DFT results

theta-Al2O3 (C2/m), (110) surface, 5.7 Å film
functional: PBE+D3(BJ)
ionization potential: 7.3 eV

CuPt-ordered In2PAs (R3m), (11-20) surface, 4.3 Å film
functional: DFT (PBE)
ionization potential: 5.2 eV

carobbiite (potassium fluoride), (001) face, d_slab = 10.8 Å
functional: DFT (PBEsol)
ionization potential: 5.8 eV
experiment: KF (Fm-3m): ionisation energy 10.44 eV (photoelectric threshold)

ordered Si0.5Sn0.5 (No. 156), (11-20) face, 8.5-Å-thick slab passivated with hydrogen
functional: r2SCAN meta-GGA
ionization potential: 4.8 eV

thallium bismuth ditelluride (No. 166), (10-10) face, d_slab = 5.3 Å
functional: DFT (PBE)
ionization potential: 4.7 eV

cubic aluminum monophosphide, (110) face, d_slab = 7.7 Å
functional: DFT-LDA
ionization potential: 5.9 eV

3R-moly disulfide (No. 160), 2D sheet, layer count 2
functional: DFT-LDA
remark: doubtful
ionization potential: 5.6 eV
experiment: MoS2 (2H monolayer, P63/mmc): ionisation energy 6.02 eV (monolayer, UPS)

ordered Cd0.5Zn0.5S (No. 160), (11-20) face, d_slab = 3.9 Å
functional: DFT (PBEsol)
ionization potential: 6.1 eV

ditantalum pentoxide (No. 65), (110) face, d_slab = 11.1 Å
functional: DFT (PBE)
ionization potential: 6.5 eV

H2CdO2, 2D sheet
functional: PBE+D3(BJ)
ionization potential: 4.3 eV

cadmium dichloride (No. 166), 2D sheet, 1L
functional: r2SCAN+D3(BJ)
ionization potential: 8.4 eV

CdSnO3 (C2/m), (001) surface, 14.1 Å film
functional: DFT (PBEsol)
ionization potential: 7.0 eV

zinc germanium dinitride (No. 160), (11-20) face, d_slab = 4.8 Å
functional: DFT (PBE)
ionization potential: 5.6 eV

wurtzite CdS (P63mc), (10-10) surface, 3.6 Å film
functional: revPBE+D3(BJ)
ionization potential: 5.6 eV
experiment: CdS (P63mc): ionisation energy 7.26 eV (photoemission)

cristobalite-like germanium(IV) selenide (No. 122), (110) face, d_slab = 6.1 Å
functional: HSE06@PBE
ionization potential: 6.0 eV

ordered Ge0.5Si0.5O2 (No. 20), (110) face, d_slab = 5.1 Å
functional: DFT (PBE)
ionization potential: 8.4 eV

diantimony triselenide (No. 62), 2D sheet, layer count 2
functional: SCAN
ionization potential: 5.1 eV
experiment: Sb2Se3 (orthorhombic, Pbnm setting, Pnma): ionisation energy 5.13 eV ((100) face, XPS valence band edge and secondary electron cut-off)

PtSSe (No. 11), 2D sheet, layer count 3
functional: PBE+D3(BJ)
ionization potential: 5.0 eV

Sb2Se2Te (No. 160), 2D sheet, layer count 3
functional: PBE0@PBE
remark: doubtful: the step to a band edge, which was taken from another method's bands, may not hold here
ionization potential: 5.7 eV

nickel(IV) oxide, neutral vacancy on the O sublattice in a sheet, supercell of 36 atoms at an in-plane biaxial strain of -1.5%
functional: PBEsol+U
remark: doubtful
ionization potential: 8.2 eV

zinc-blende cadmium(II) selenide (No. 216), (110) face, d_slab = 13.2 Å
functional: DFT (PBE)
ionization potential: 5.7 eV
experiment: CdSe (wurtzite, P63mc): ionisation energy 6.62 eV ((110) face, photothreshold)

perovskite barium zirconium trisulfide, (001) face, d_slab = 6.9 Å
functional: DFT (PBE)
ionization potential: 5.9 eV

PbFCl-type zirconium oxide sulfide, (100) face, d_slab = 9.0 Å
functional: rSCAN
ionization potential: 6.2 eV

Si3Ge2Sn (No. 156), (11-20) face, 6.0-Å-thick slab passivated with hydrogen
functional: DFT-LDA
ionization potential: 4.8 eV